Simulation summary

formula & symmetry & method & remark & result & experimental value \\
\hline
hcp dysprosium & P6_3/mmc & MS2 & - & longitudinal acoustic velocity (v_L) 2.95 km/s; v_T 1.73 km/s; Debye temperature (Θ_D) 183 K & longitudinal speed of sound = 3.07 km/s, transverse speed of sound = 1.7 km/s, Debye temperature = 186 K (low-temperature value) \\
orthorhombic chromium(II) chloride & Pnnm & PBE+D3 & D3 may have made this false; in its own antiferromagnetic order & net magnetization 0.00 Bohr magnetons per atom & - \\
CuAlTe2 & I-42d & SCAN & - & formation energy per atom -0.38 eV/atom & - \\
orthorhombic bismuth thiophosphate & Ibca & r²SCAN & - & unit-cell edge length a 11.214 Å; b lattice parameter 10.675 Å; length of lattice vector c 19.827 Å & a = 10.601, b = 11.112, c = 19.661 Å (diffraction, on the paper's own axes) \\